{"compound": "Pb₂TiO₄", "space_group": "I4/mmm", "system": "P = 3 GPa", "method": "HSE", "calculated band-gap energy [eV]": 2.42}
{"compound": "Ca3OTe2", "space_group": "P-3m1", "method": "HSE", "calculated band-gap energy [eV]": 1.84}
{"compound": "Pt₂SbN₃", "space_group": "P2₁", "method": "HSE", "remark": "doubtful", "calculated band-gap energy [eV]": 0.32}
{"compound": "TiWS₂Se₂", "space_group": "P3̄m1", "system": "using the NbWS₂Se₂ cell parameters", "method": "r2SCAN+D3(BJ)-ATM", "calculated band-gap energy [eV]": 0.00}
{"compound": "SrAsP₂", "space_group": "P1̄", "system": "using the BaAsP₂ cell parameters", "method": "GLLB-SC", "calculated band-gap energy [eV]": 1.54}
{"compound": "K₆Na₆BiP₃", "space_group": "Cm", "method": "HSE", "calculated band-gap energy [eV]": 0.61}
{"compound": "Bi2TeO6", "space_group": "Cmce", "system": "+2% uniaxial strain along [010], other dimensions held", "method": "GGA-PBEsol", "calculated band-gap energy [eV]": 1.33}
{"compound": "CsRb₂CdF₅", "space_group": "Immm", "system": "biaxial ε∥ = -1.5%, (100) plane", "method": "HSE", "calculated band-gap energy [eV]": 6.34}
{"compound": "W₂Pt₄Ni₃", "space_group": "C2/m", "system": "uniaxial strain ε = -1.2% along [100]", "method": "HSE", "calculated band-gap energy [eV]": 0.00}
{"compound": "defect chalcopyrite CdAl₂Se₄", "space_group": "I4̄", "observed": "optical gap 2.95 eV (assuming a direct transition, at room temperature, by optical transmittance and reflectance, on a single crystal)", "method": "HSE06@PBE", "calculated band-gap energy [eV]": 2.96}
{"compound": "wilkmanite (Ni₃Se₄)", "space_group": "C2/m", "observed": "band gap 0 eV (metallic, no gap)", "method": "SG4", "calculated band-gap energy [eV]": 0.00}
{"compound": "MnFe₂MgN", "space_group": "P4/mmm", "system": "biaxial ε∥ = -1%, (001) plane", "method": "sX-LDA", "calculated band-gap energy [eV]": 0.00}
{"compound": "CCl₃F₃Si", "space_group": "C2/m", "system": "uniaxial strain ε = +0.8% along [100]", "method": "HSE06+D3", "calculated band-gap energy [eV]": 7.87}
{"compound": "ordered Sn₀.₈Ge₀.₂S₀.₈Se₁.₂", "space_group": "P3m1", "method": "PBE0", "remark": "doubtful: the run may have ended in a false, metastable or unconverged electronic or spin state", "calculated band-gap energy [eV]": 1.36}
{"compound": "nitronium nitrate (N₂O₅)", "system": "P = 0.5 GPa", "method": "evGW@r2SCAN", "calculated band-gap energy [eV]": 7.24}
{"compound": "Ti₃Ru₂Cu", "space_group": "P4/mmm", "system": "uniaxial strain ε = +0.8% along [001]", "method": "SG4", "calculated band-gap energy [eV]": 0.00}
{"compound": "anti-CdI2-type Ti₂O", "system": "uniaxial strain ε = +0.5% along [0001]", "method": "revTPSS", "calculated band-gap energy [eV]": 0.00}
{"compound": "ordered GeSe₀.₅Te₀.₅", "space_group": "Cm", "system": "biaxial ε∥ = -1.5%, (001) plane", "method": "HSE", "calculated band-gap energy [eV]": 0.66}
{"compound": "anti-Ruddlesden–Popper Ca4As2O", "space_group": "I4/mmm", "system": "-0.75% biaxial strain in the (100) plane", "method": "DD-r2SCANH", "calculated band-gap energy [eV]": 2.16}
{"compound": "C54 TiGe2", "space_group": "Fddd", "system": "+3% uniaxial strain along [100], other dimensions held", "observed": "unstrained TiGe2 (Fddd): band gap 0 eV (metallic, no gap)", "method": "r²SCAN", "calculated band-gap energy [eV]": 0.00}
{"compound": "Ge₂N₂O", "space_group": "Cmc2₁", "system": "uniaxial strain ε = -2% along [010]", "method": "PBE0@PBE", "calculated band-gap energy [eV]": 5.02}
{"compound": "VWS3Se", "space_group": "P3m1", "system": "at 2 GPa", "method": "HISS", "calculated band-gap energy [eV]": 0.00}
{"compound": "Y₄Pd₂ZnGa", "space_group": "R3̄m", "method": "r2SCAN+rVV10", "calculated band-gap energy [eV]": 0.00}
{"compound": "Ga₅N₂PSb₂", "space_group": "R3m", "system": "P = 10 GPa", "method": "GGA-PBEsol", "calculated band-gap energy [eV]": 0.00}